compound	symmetry	case	method	remark	computed band gap Eg [eV]	experiment
tetragonal Pd3Co	I4/mmm, no. 139	(100) facet, film thickness 3.8 Å	hybrid DFT (HSE06)	-	0.00	-
PtNi3	R-3m	-	PBEsol+DMFT	-	0.00	-
KLiS	-	(100) film, about 13 Å thick, with Rb for the outermost K	hybrid DFT (HSE06)	-	3.20	-
monoclinic Au6PdCoMn	Cm, no. 8	-	hybrid DFT (HSE06)	-	0.00	-
hexagonal hafnium nitride	P63/mmc, no. 194	(10-10) facet, film thickness 10.8 Å	MS-B86bl	-	0.00	bulk HfN (Fm-3m): band gap = 0 eV (a metal, no gap)
monoclinic Cd3Zn2MgS2Se4	Cm, no. 8	-	PBE0	-	2.74	-
BaCuSF	P4/nmm	(100) surface, 16.1 Å film	MS0	-	1.83	bulk BaCuSF (P4/nmm): band gap = 3.2 eV (optical measurement)
monoclinic In5As2Sb3	Cm, no. 8	-	r2SCAN+SOC	doubtful: so small a gap may close between the k-points	0.03	InAs0.4Sb0.6 (alloy, F-43m): optical gap = 0.1 eV (298 K, approximate composition of gap minimum; may be raised by Moss-Burstein shift, optical absorption)
UCrO4	P21/c	(001) surface, 10.7 Å film	hybrid DFT (HSE06)	-	3.11	-
MnPtCuAl	-	(110) film, about 11 Å thick, with Ga for the outermost Al	PBEsol+DMFT	-	0.00	-
rhombohedral SnMgSi2O6	R3, no. 146	2D sheet, number of layers: 3	HSEsol	-	2.67	-
orthorhombic BiIn4Ag2SbTe4	C222, no. 21	-	hybrid DFT (HSE06)	-	0.19	-
monoclinic IrSb2	P21/c, no. 14	(001) facet, film thickness 6.1 Å	hybrid DFT (HSE06)	-	0.00	bulk IrSb2 (P21/c): band gap = 0.98 eV (polycrystal, from high-temperature transport measurements)
Bi	P63/mmc	(0001) surface, 10.4 Å film	GAM	-	0.00	Bi (phase not stated): band gap = 0.8 eV (monolayer, planar honeycomb bonded to SiC(0001), topologically nontrivial gap)
AlB2-type chromium diboride	-	-	hybrid DFT (HSE06)	-	0.00	band gap = 0 eV (a metal, no gap)
BaAu2SnS4	I222	(010) surface, 3.8 Å film	DFT-PBEsol	-	1.91	-
trigonal RhNaS2	P-3m1, no. 164	-	DFT (r2SCAN)	-	1.22	-
Pd3ScCa2	-	(101) surface slab, ~10 Å thick, indexed on the ordered crystal's axes	DFT (r2SCAN)	-	0.00	-
monoclinic Zn3Ni4Mn2	C2/m, no. 12	(110) facet, film thickness 9.9 Å	HSEsol	-	0.00	-
tetragonal FeTaZr2	P4mm, no. 99	(110) facet, film thickness 8.8 Å	hybrid DFT (HSE06)	-	0.00	-
tetragonal Ca2BaPSb	P4mm, no. 99	-	hybrid DFT (HSE06)	-	2.23	-
trigonal Al2GaBP4	P3m1, no. 156	(11-20) facet, film thickness 7.4 Å	DFT (r2SCAN)	-	1.73	-
monoclinic GaAlCu2S4	C2, no. 5	-	hybrid DFT (HSE06)	doubtful: two programs disagree under PBEsol	2.64	-
rhombohedral SnMgGe2O6	R3, no. 146	2D sheet, number of layers: 3	hybrid DFT (HSE06)	-	3.99	-